* C5 Ge1 Sn6 (space group P3m1): rev-vdW-DF2 (remark: doubtful: the average over energy may be far from the value at the Fermi level itself, and can even change the other way) DOS within ~0.4 eV of E$_{F}$ 0.183 states/eV per atom
* Hf1 N4 Nb3 (space group Pm$\bar{3}$m): DFT-PBEsol average volume per atom 10.7 Å³/atom
* Mg1 O5 Zn4 (space group R3m): DFT (LDA) average volume per atom 11.4 Å³/atom
* spinel Sn$_{3}$N$_{4}$ (space group Fd$\bar{3}$m): DFT-PBE (remark: doubtful: the gap is so narrow that the bands may be inverted) electron effective mass 0.07 m0
* B1 NaI, -1% biaxial strain in the (111) plane: PBE0 theoretical smallest direct gap 5.448 eV; vs experiment: unstrained NaI (Fm-3m): band gap = 5.9 eV (at an uncertain temperature)
* Co1 Ge1 Na2 O4 (space group Pmn2$_{1}$), spins alternating (001) planes: mBJ theoretical bandgap energy 3.88 eV
* In1 Pt3 (space group Pm$\bar{3}$m), on the lattice of Pt3Ag: MACE-MPA-0 (machine-learned potential) K$_{0}$ 235 GPa
* TiVCu2 (space group Pmm2): DFT-PBE theoretical bandgap energy 0.00 eV
* Co1 Ge1 Ni1 Si1 (space group Pm), +1% biaxial strain in the (001) plane: DFT-PBE average volume per atom 13.0 Å³/atom
* Cs2 Pb1 S3 (space group Cmcm): hybrid DFT (HSE06) theoretical smallest direct gap 1.296 eV
* Ga1 In2 P3 (space group P3m1): DFT (LDA) average volume per atom 23.1 Å³/atom
* Cd4 Se1 Te5 Zn2 (space group Pmm2): DFT-PBEsol S-wave velocity of the polycrystalline material 1.711 km s⁻¹, Debye temperature from elastic constants 181.9 K
* Ge1 Ni2 Si1 (space group P2$_{1}$/m): DFT (LDA) (remark: doubtful: it includes the strain energy of another functional's geometry) E$_{f}$ -0.47 eV atom⁻¹
* As1 I3 (space group R$\bar{3}$): r²SCAN+D3(BJ) average volume per atom 38.6 Å³/atom; vs experiment: volume = 40.19 Å³/atom (diffraction)
* CoAl7 (space group Cmmm): DFT-PBE theoretical bandgap energy 0.00 eV
* S3 Se5 Sn3 Ti1 (space group P3m1), +1% biaxial strain in the (0001) plane: DFT (r2SCAN) hole effective mass m$_{h}$* harmonically averaged over directions 0.816 m0